First-principles data

Task: estimate the rev-vdW-DF2 result for As2LuPZn3 (P-6m2, No. 187) (+0.5% [0001] uniaxial strain).
Answer: volume 26 Å³/atom

As measured, ScN (Fm-3m) has a volume of 10.94 Å³/atom (diffraction).
Q: What does LDA give for rock-salt ScN (Fm-3m)?
A: The volume is 11 Å³/atom.

Task: estimate the PBEsol result for CoLi2O4Ti (P2/m, No. 10).
Answer: volume 9 Å³/atom

Experimentally, MoP (P-6m2) has a volume of 14.35 Å³/atom (diffraction).
Q: What does PBEsol give for hexagonal MoP?
A: The volume is 14 Å³/atom.

Task: estimate the PBE result for FeO4Sb (F222, No. 22) (+0.8% equibiaxial strain in (100)).
Answer: volume 13 Å³/atom

When MnS (Fm-3m) at ambient pressure is measured, the volume is 17.82 Å³/atom (diffraction).
Q: What does SevenNet-l3i5 (machine-learned potential) give for α-MnS (Fm-3m, No. 225) (under 12 GPa pressure) (remark: not the ground state)?
A: The volume is 13 Å³/atom.

Task: estimate the PET-OMat-S (machine-learned potential) result for AlN2Sc (Pm, No. 6).
Answer: volume 10 Å³/atom

Task: estimate the MACE-MPA-0 (machine-learned potential) result for Ba3HfO9Ti2 (P4mm, No. 99) (-2% [001] uniaxial strain).
Answer: volume 14 Å³/atom

Measurements on NiAl (Pm-3m) at ambient pressure find a volume of 11.96 Å³/atom (diffraction).
Q: What does LDA give for B2 NiAl (Pm-3m) (at 8 GPa)?
A: The volume is 11 Å³/atom.

Q: What does PBEsol give for GeSb4SnTe8 (Cm, No. 8) (-2.4% equibiaxial strain in (001))?
A: The volume is 31 Å³/atom.

Measurements on Mg (P63/mmc) find a volume of 23.79 Å³/atom (diffraction).
Q: What does LDA give for hcp Mg (P63/mmc, No. 194)?
A: The volume is 22 Å³/atom.

Q: What does r²SCAN give for C7NbTa6 (Immm, No. 71)?
A: The volume is 11 Å³/atom.

Task: estimate the PBE result for GeSi2 (C2/m, No. 12).
Answer: volume 21 Å³/atom

Task: estimate the GFN1-xTB (tight binding) result for Sn2Si3Ge5 (C2) (-2% uniaxial strain along [100]).
Answer: volume 25 Å³/atom

Q: What does MACE-MPA-0 (machine-learned potential) give for Bi2Ge2SeTe4 (Cm, No. 8)?
A: The volume is 33 Å³/atom.

Task: estimate the rVV10 result for SeSnTeZn (R3m, No. 160).
Answer: volume 30 Å³/atom